Simulation summary

1. Ge3Si11 [R3m], neutral germanium monovacancy (next to 3 Ge and 1 Si), 42-site supercell: hybrid DFT (HSE06) (remark: doubtful: the moment doesn't fit the electron count, so bands are partly filled on this k-mesh) calculated gap between filled and empty levels 0.000 eV, net spin moment of the cell 1 μB, largest spin moment on one atom 0.131 μB
2. strontium manganese arsenide (SrMn2As2) [P-3m1], -1.6% biaxial strain in the (0001) plane, indexed on the ordered cell: DFT-LDA density of states within about 0.4 eV of the Fermi level 0.436 states/eV per atom, largest spin moment on one atom 3.326 μB [experimental value: unstrained SrMn2As2 (trigonal CaAl2Si2-type, P-3m1): ordered moment = 3.6 μB (for Mn, neutron diffraction)]
3. boron nitride [P-6m2], free-standing 2D crystal, 5 monolayers: r²SCAN+rVV10 electron affinity 1.1 eV [experimental value: BN (cubic, F-43m): electron affinity = -0.3 eV]
4. GeSb2Se2Te2 [R3m], sheet, 1 layer: DFT-LDA (remark: doubtful) ionization potential 6.0 eV
5. Zn4S3Se (11-20) [P3m1], 3.8 Å thick film: hybrid DFT (HSE06) calculated smallest direct gap 4.173 eV
6. zirconium germanate (001) [I41/a], 13.2 Å thick film: HSE06@PBE calculated band gap 5.9 eV
7. Be2Zn2Se3Te [Pmm2]: SevenNet-l3i5 (machine-learned potential) elastic Debye temperature 288.1 K
8. cesium rubidium tin chloride (CsRbSnCl6) [F-43m], neutral tin monovacancy, 36-atom cell, chemical potentials of the pure elements: DFT (PBE) (remark: doubtful: it includes the strain energy of another functional's geometry) defect formation energy 7.7 eV
9. Zn2Mg2S3Te [Amm2], aluminum replacing zinc, 1 in every 8 substituted: DFT (PBE) lattice constant a 4.105 Å, lattice constant b 8.178 Å, lattice constant c 11.54 Å, mean distance from the doped site to its 4 nearest neighbours 2.409 Å, change in volume per atom 1.034 %
10. tetragonal zirconia (100), 8.9 Å thick film: HSEsol calculated band gap 4.5 eV [experimental value: bulk ZrO2 (tetragonal, P42/nmc): band gap = 5.8 eV]
11. purple plague (AuAl2), (110) surface, 8.6 Å thick film: DFT (PBE) (remark: doubtful) density of states within about 0.2 eV of the Fermi level 0.532 states/eV per atom
12. hafnium oxide [P42/nmc], neutral oxygen monovacancy, (001) biaxial strain ε = +1%, 24-atom cell, Hf-rich limit: MACE-MPA-0 (machine-learned potential) defect formation energy 0.3 eV
13. zincblende magnesium selenide, iodine replacing selenium, 3.7% I doping: DFT (PBEsol) calculated widest gap near the Fermi level 2.477 eV, calculated gap between filled and empty levels 0.000 eV [experimental value: undoped MgSe (zincblende, F-43m): band gap = 4.0 eV]
14. C15 Zn2Hf [Fd-3m], tantalum replacing hafnium, 25% Ta doping: SCAN (remark: doubtful) density of states within about 0.4 eV of the Fermi level 0.791 states/eV per atom
15. ScAl3O6 [R3]: PBE0 calculated widest gap near the Fermi level 7.935 eV, calculated gap between filled and empty levels 7.935 eV
16. strontium copper oxide (SrCu2O3) [Pmmn], (100) surface, 8.0 Å thick film: DFT (r2SCAN) electron affinity 4.2 eV
17. Ga10P8SbAs [Pm]: DFT-LDA (remark: doubtful: it includes the strain energy of another functional's geometry) energy of formation -0.3 eV per atom
18. Mn-Fe-Co compound MnFeCo [P3m1]: MEAM (force field) volume 12 Å³ per atom
19. wurtzite ZnS [P63mc], (10-10) surface, 13.0 Å film: hybrid DFT (HSE06) electron affinity 2.9 eV [experimental value: ZnS (zincblende, F-43m): electron affinity = 3.9 eV]
20. palladium tetrafluoride [I41md], platinum replacing palladium, 1 in every 6 substituted: DFT (PBEsol) lattice constant a 6.598 Å, lattice constant c 5.911 Å, mean distance from the doped site to its 6 nearest neighbours 1.943 Å, change in volume per atom 0.360 %
21. Janus SnSSe [P3m1], sheet, 4 layers: r²SCAN+D3(BJ) (remark: doubtful) electron affinity 5.1 eV
22. Mo3SeS2Te3, free-standing 2D crystal: HSE06@PBE calculated band gap 1.7 eV
23. Al2Ga4P3As3 [P3m1], germanium replacing phosphorus (site 3 of 3), 1 in every 9 substituted: hybrid DFT (HSE06) (remark: doubtful) net spin moment of the cell 0.000 μB, largest spin moment on one atom 0.000 μB
24. Li6SbBi [R-3m], neutral lithium monovacancy (next to 1 Bi, 10 Li and 3 Sb), biaxially strained by -0.5% in the (0001) plane ({111} in cubic notation), cell of 32 atoms: B3LYP (remark: doubtful) net spin moment of the cell 0.248 μB, largest spin moment on one atom 0.048 μB